Calculated properties

r²SCAN run on Cd2ZnTe3 (100) (space group Imm2), 4.5-Å-thick slab finished: ionization potential = 5.61 eV
GGA-PBEsol run on tetragonal BaZn2As2 (101), 11.7-Å-thick slab finished: ionization potential = 4.45 eV
HSE06@PBE run on α-PbF2 (space group Pnma), (010) surface, 3.9 Å film finished: ionization potential = 7.85 eV
GGA-PBEsol run on antifluorite Mg2Sn (space group Fm-3m), (111) surface, 11.7 Å film finished: ionization potential = 3.43 eV
GGA-PBEsol run on InGa2As3 (100) (space group Imm2), 6.1-Å-thick slab finished: ionization potential = 4.96 eV
LDA run on ScGaO3 (space group R3c), (11-20) surface, 10.3 Å film finished: ionization potential = 7.14 eV
PBEsol+D3(BJ) run on SrCaGe (001) (space group Pnma), 13.8-Å-thick slab finished: ionization potential = 1.67 eV
r²SCAN run on GaAlPSb (11-20) (space group R3m), 8.3-Å-thick slab finished: ionization potential = 5.26 eV
GGA-PBE run on rutile titania (110), 6.4-Å-thick slab finished: ionization potential = 7.46 eV; vs lab value: ionisation energy 8.2 eV ((110) face)
GGA-PBEsol run on trigonal tellurium (0001), 6.0-Å-thick slab finished: ionization potential = 5.39 eV; vs lab value: Te (P3121): ionisation energy 4.9 eV (sum of gap and electron affinity)
HSE06@PBE run on tetragonal calcium tungsten oxide (001), 8.6-Å-thick slab finished: ionization potential = 8.85 eV
HSE06@PBE run on α-quartz GeO2 (space group P3221), (0001) surface, 7.7 Å film finished: ionization potential = 9.63 eV
PBE+D3(BJ) run on BiSb (bismuth antimonide) (space group R3m), (11-20) surface plane, 8.8-Å-thick slab finished: ionization potential = 4.27 eV
r²SCAN run on WMoS4, neutral tungsten antisite on the molybdenum site (W_Mo) in a sheet, 36 atoms/cell finished: ionization potential = 6.00 eV
HSE06@PBE run on WMo2S6 (space group Cm), 2D slab, 4-layer slab (remark: doubtful) finished: ionization potential = 5.20 eV
optB88-vdW run on A-type Y2O3 (space group P-3m1), (0001) surface, 17.4 Å film finished: ionization potential = 6.42 eV
r²SCAN+D3(BJ) run on 4H-tin(IV) sulfide (space group P6_3mc), 2D slab, 1 layer thick finished: ionization potential = 7.07 eV; vs lab value: SnS2 (P-3m1): ionisation energy 6.44 eV (single crystal, 300 K, slight surface contamination, possible band bending, XPS)
GGA-PBEsol run on MgIn2HfO6 (11-20) (space group P-3m1), 5.2-Å-thick slab finished: ionization potential = 5.56 eV
rSCAN run on alpha-Bi2O3 (space group P21/c), (010) surface, 12.1 Å film finished: ionization potential = 5.28 eV
HSE06@PBE run on Si2CO2 (space group I-4m2), sheet, 2 layers finished: ionization potential = 7.93 eV
GGA-PBEsol run on Ge5SSe2Te2 (space group Cm), (010) surface, 4.0 Å film finished: ionization potential = 5.04 eV
PBE+D2 run on GeSi5 (space group Imm2), (010) surface, 17.4 Å film, hydrogen-capped finished: ionization potential = 4.55 eV
HSE06 run on rhombohedral bismuth(III) telluride (space group R-3m), 2D slab, 2-layer slab finished: ionization potential = 5.39 eV; vs lab value: Bi2Te3 (R-3m): ionisation energy 5.3 eV (photoemission threshold)
HSE06@PBE run on wurtzite magnesium selenide (11-20), 10.5-Å-thick slab finished: ionization potential = 6.88 eV
r²SCAN run on GaAs (gallium(III) arsenide), (110) surface plane, 6.0-Å-thick slab finished: ionization potential = 5.26 eV; vs lab value: ionisation energy 5.47 eV ((110) face, 300 K, photoelectric threshold)
HSE06@PBE run on ferroelectric LiNbO3 (space group R3c), (11-20) surface, 5.1 Å film finished: ionization potential = 7.51 eV
GGA-PBE run on Fe2TeO6 (iron(III) tellurate) (space group P4_2/mnm), (001) surface plane, 17.9-Å-thick slab (remark: not the ground state) finished: ionization potential = 5.51 eV
PBE0@PBE run on CdI2-type hafnium disulphide, 2D slab, 1 layer thick finished: ionization potential = 7.24 eV
PBE0@PBE run on CsCNS (100) (space group Pnma), 7.9-Å-thick slab finished: ionization potential = 6.56 eV
r²SCAN run on scheelite-type silver(I) perrhenate (001), 5.7-Å-thick slab finished: ionization potential = 7.31 eV
GGA-PBE run on Ti2Ni2GeSi (100) (space group Pmn2_1), 3.6-Å-thick slab finished: ionization potential = 4.23 eV
PBE+D3(BJ) run on Sb2S3 (antimony(III) sulfide) (space group C2/m), 2D slab, 1 layer thick finished: ionization potential = 6.08 eV